Formula  Symmetry  Case  Theory  Remark  Result  measured
Gd6GeTe3Se2  C2/m  -  PBEsol  not the ground state  bulk modulus K 66 GPa  -
LaNiO3  R-3c  uniaxial [1-100] strain of +2.4%  HSE06  -  volume 11.1 Å^3/atom  unstrained LaNiO3 (R-3c): volume = 11.25 Å³/atom (diffraction)
silicon(IV) oxide  P6222  uniaxial [0001] strain of -0.8%  r2SCAN  -  volume 13.7 Å^3/atom  unstrained SiO2 (P6222): volume = 13.23 Å³/atom (diffraction)
Mg10N4SeS3  P1  -  PBEsol  doubtful  ε(0) 19.1  -